Calculated properties

HgPb3S3Se in R3m / HSE12 / theoretical direct gap Eg,dir: 1.219 eV
trigonal Sn2TiSSe5 in P3m1, trigonal / rVV10 (remark: doubtful: the gap is so narrow that the bands may be crossed or inverted) / theoretical direct gap Eg,dir: 0.338 eV
hexagonal CsYO2 in P63/mmc, hexagonal, at 10 GPa / r2SCANh / theoretical direct gap Eg,dir: 4.447 eV
triclinic C4F4S3 in P-1, triclinic / HISS+SOC / theoretical direct gap Eg,dir: 4.224 eV / hole conductivity effective mass (directional harmonic mean): 4.081 m_0
trigonal RaBi2O6 in P-31m, trigonal, at the lattice parameters of RaSb2O6 / hybrid DFT (HSE06) / theoretical direct gap Eg,dir: 3.538 eV / hole conductivity effective mass (directional harmonic mean): 1.984 m_0
rhombohedral Cd6S5Se in R3m, rhombohedral / DFT (PBEsol) / theoretical direct gap Eg,dir: 0.651 eV
orthorhombic K2Li4SbAs in Pmm2, orthorhombic, +2.25% isotropic strain within the (001) plane / DD-r2SCANH / theoretical direct gap Eg,dir: 1.821 eV / median optical transition energy: 4.571 eV
rhombohedral BaLi4Sb2 in R-3m, rhombohedral / evGW0@r2SCAN / theoretical direct gap Eg,dir: 1.948 eV / median optical transition energy: 4.214 eV
monoclinic C10H24P2O4 in C2/m, monoclinic / HSE06+D3(BJ) / theoretical direct gap Eg,dir: 5.067 eV
monoclinic AlAsSe in P21/m, monoclinic / r2SCAN+D3(BJ) / theoretical direct gap Eg,dir: 1.301 eV
triclinic C48H26N20 in P-1, triclinic, at 1.5 GPa / HISS (remark: doubtful: the gap is so narrow that the bands may be crossed or inverted) / theoretical direct gap Eg,dir: 0.206 eV
trigonal GaAs5Se6Te3 in P3m1, trigonal, (0001)-plane biaxial strain: +3%, cell clamped out of plane / GW (G₀W₀@HSE06) (remark: doubtful: the result may have an error that comes from the set-up or the analysis) / theoretical direct gap Eg,dir: 0.783 eV
orthorhombic Bi2Se3, -0.75% isotropic strain within the (001) plane / evGW0@r2SCAN / theoretical direct gap Eg,dir: 1.489 eV [expt.: unstrained Bi2Se3 (tetradymite type, R-3m): band gap = 0.28 eV]
tetragonal SrNbNO2 in P4/mmm, tetragonal / MVS / theoretical direct gap Eg,dir: 0.290 eV [expt.: SrNbNO2 (perovskite, I4/mcm): band gap = 1.8 eV (powder, UV-vis diffuse reflectance spectroscopy)]
chalcopyrite AgAlTe2, -1.5% isotropic strain within the (100) plane / HSEsol / theoretical direct gap Eg,dir: 2.012 eV [expt.: unstrained AgAlTe2 (I-42d): band gap = 2.27 eV]
orthorhombic CdZn4O5 in Immm, orthorhombic / DFT (r2SCAN) / theoretical direct gap Eg,dir: 0.937 eV
Na2Al2As3 in P21/c, +2.4% biaxial strain in the (010) plane, other dimensions held / DFT-LDA / theoretical direct gap Eg,dir: 1.157 eV
Ge2N2O in Cmc21 / DD-r2SCANH / theoretical direct gap Eg,dir: 5.605 eV
orthorhombic AlGaS2Te in Pmm2, orthorhombic / SCAN0 / theoretical direct gap Eg,dir: 4.199 eV
RbLaS2 in R-3m / hybrid DFT (HSE06) / theoretical direct gap Eg,dir: 3.762 eV / hole conductivity effective mass (directional harmonic mean): 0.731 m_0
hexagonal BaAl2O4 in P6322, hexagonal / PBE0 / theoretical direct gap Eg,dir: 6.497 eV [expt.: BaAl2O4 (P63): band gap = 5.8 eV (approximate)]
Sb2Se3 in P-3m1 / r2SCAN+D3(BJ) / theoretical direct gap Eg,dir: 0.273 eV [expt.: Sb2Se3 (orthorhombic, Pnma): smallest direct gap = 1.17 eV (298 K)]
triclinic C4H5IN2O in P-1, triclinic, -4.5% isotropic strain within the (010) plane / HSE06+D3 / theoretical direct gap Eg,dir: 4.885 eV / E(ε) − E(0): 5.276 meV per atom / average in-plane normal stress (+ tensile, − compressive): -1.461 GPa
monoclinic Sr6AsP2At3 in C2/m, monoclinic, ε_[100] = +2%, uniaxial / r2SCANh / theoretical direct gap Eg,dir: 2.469 eV